Calculated properties

Fr2AsOCl4F [I4mm, #107], -2.4% uniaxial strain along [001], other dimensions held / HSE06 (remark: without LO-TO splitting) / top zone-centre optical mode 871 cm^-1
B-type scandia [C2/m, #12], +1.5% uniaxial strain along [001] / PBEsol (remark: without LO-TO splitting) / top zone-centre optical mode 669 cm^-1; vs experimental value: unstrained Sc2O3 (Ia-3): highest zone-centre phonon 669 cm⁻¹ (powder, Raman)
MgPd3Pt2 [P-3m1], on the lattice of MgPd3Ag2 / PET-OMat-S (machine-learned potential) (remark: without LO-TO splitting) / top zone-centre optical mode 233 cm^-1
CdCo3O4 [R3m, #160] / PET-OMat-S (machine-learned potential) (remark: not the ground state; without LO-TO splitting) / top zone-centre optical mode 536 cm^-1
Si2Te [Cmcm], at 2 GPa / r²SCAN+rVV10 (remark: without LO-TO splitting) / top zone-centre optical mode 511 cm^-1
Li4OBr2 [I4/mmm, #139], +1.5% uniaxial strain along [110] / PBEsol (remark: without LO-TO splitting) / top zone-centre optical mode 518 cm^-1
Pb5SnTe6 [C2/m, #12], +2.25% biaxial strain in the (100) plane / rev-vdW-DF2 (remark: without LO-TO splitting) / top zone-centre optical mode 98 cm^-1
Hf4PtPd [P4/mmm, #123], +2.4% uniaxial strain along [001], other dimensions held / PET-OMAD-S (machine-learned potential) (remark: without LO-TO splitting) / top zone-centre optical mode 163 cm^-1
Ta3InC [Cmcm, #63] / r2SCAN (remark: without LO-TO splitting) / top zone-centre optical mode 749 cm^-1
CuC2N3 (copper(I) dicyanamide) [Cmcm, #63] / rev-vdW-DF2 (remark: without LO-TO splitting) / top zone-centre optical mode 2375 cm^-1; vs experimental value: highest zone-centre phonon 2294 cm⁻¹ (powder, Raman and infrared spectroscopy)
Ag2CdVTe4 [I-42m], -0.5% uniaxial strain along [001] / PBEsol (remark: without LO-TO splitting) / top zone-centre optical mode 274 cm^-1
NbAlCo4 [F-43m, #216] / r2SCAN (remark: without LO-TO splitting) / top zone-centre optical mode 399 cm^-1
ScNiAs [F-43m, #216] / PBEsol (remark: without LO-TO splitting) / top zone-centre optical mode 270 cm^-1
Ti2Co [I4/mcm] / r2SCAN (remark: without LO-TO splitting) / top zone-centre optical mode 295 cm^-1
Y2Ir2Cd [Immm, #71] / PBEsol (remark: without LO-TO splitting) / top zone-centre optical mode 195 cm^-1
Ba6ZrSe8 [Fm-3m, #225] / PET-OMAD-S (machine-learned potential) (remark: without LO-TO splitting) / top zone-centre optical mode 163 cm^-1